First-principles data

Compound; Symmetry; Case; experiment; Method; Result
Ag₂LiSbSe₄; I4̄2m, No. 121; -; -; PBEsol; "elastic constant C44 16.08 GPa; Poisson's ratio (Hill) 0.382; longitudinal sound speed in the polycrystalline material 3.158 km s⁻¹; S-wave velocity of the polycrystalline material 1.380 km s⁻¹; θD from the mean sound velocity 155.9 K"
zinc-blende ZnSe; F-43m; started as R3m; volume 22.76 Å³/atom (diffraction); PET-MAD-S 1.6 (machine-learned potential); average volume per atom 22.7 Å³/atom
Pb₂GeZnTe₄; Cmmm, No. 65; -; -; r2SCAN; average DOS within approximately ±0.2 eV of the Fermi level 0.095 states/eV per atom
AlInS₃; R3m, No. 160; -; -; HSE06+D3; "ρ_calc 3.661 g/cm³; average nearest-neighbor distance 2.402 Å; unit-cell parameter a 3.674 Å; cell length c 27.71 Å; average first-shell bond length around the S site 2.455 Å"
ZrPd₇Pt; Imm2, No. 44; -; -; r2SCAN; "ρ_calc 12.29 g/cm³; average nearest-neighbor distance 2.789 Å; unit-cell parameter a 3.955 Å; b-axis length 8.384 Å; cell length c 8.408 Å; mean Zr-site bond distance (CN = 12) 2.795 Å"
Na₃Ca₃Sb₂Bi; P6̄2m, No. 189; -; -; SCAN+rVV10; me* 0.17 m_0
CoPtPd₂Si₅; P3m1, No. 156; -; -; r2SCAN; average volume per atom 15.2 Å³/atom
MoCr4Mg; F-43m; -; -; r²SCAN+rVV10; average volume per atom 13.0 Å³/atom
CdTiGa₂; P4/mmm, No. 123; -; -; TM; "average DOS within approximately ±0.2 eV of the Fermi level 0.336 states/eV per atom; average Fermi velocity 6.290 10⁵ m/s"
Sc3Cd2In; P4/mmm; +2.4% biaxial strain in the (100) plane; -; PBEsol; "average DOS within approximately ±0.2 eV of the Fermi level 1.006 states/eV per atom; strain-induced change in total energy 4.060 meV/atom; mean in-plane normal stress in the tension-positive convention 1.501 GPa"
C₆H₉N₃S₂; P2₁, No. 4; (001) plane strained biaxially by +1.2%; -; r²SCAN+D3(BJ); "strain-induced change in total energy 0.216 meV/atom; mean in-plane normal stress in the tension-positive convention 0.203 GPa"
TiMnCo6; P4/mmm; +0.5% biaxial strain in the (001) plane; -; PBEsol; "average DOS within approximately ±0.2 eV of the Fermi level 1.225 states/eV per atom; spin polarization around the Fermi energy 24.56 %; maximum local spin moment 1.662 μB; strain-induced change in total energy 0.695 meV/atom; mean in-plane normal stress in the tension-positive convention 1.809 GPa"
ZrMo₃Se₂Te₆; P3m1, No. 156; -; -; rev-vdW-DF2; average DOS within approximately ±0.4 eV of the Fermi level 0.321 states/eV per atom
Cs₅CuO₂Te; P4/mmm, No. 123; -; -; SevenNet-0 (machine-learned potential); B0 17 GPa
Ir₂NiSn; P4/mmm, No. 123; -; -; r2SCAN; "average DOS within approximately ±0.2 eV of the Fermi level 0.785 states/eV per atom; average Fermi velocity 3.394 10⁵ m/s"
Pd2Au5AgHg; P-1; P-1 order with 100% unlike pairs; -; LDA; average DOS within approximately ±0.4 eV of the Fermi level 0.339 states/eV per atom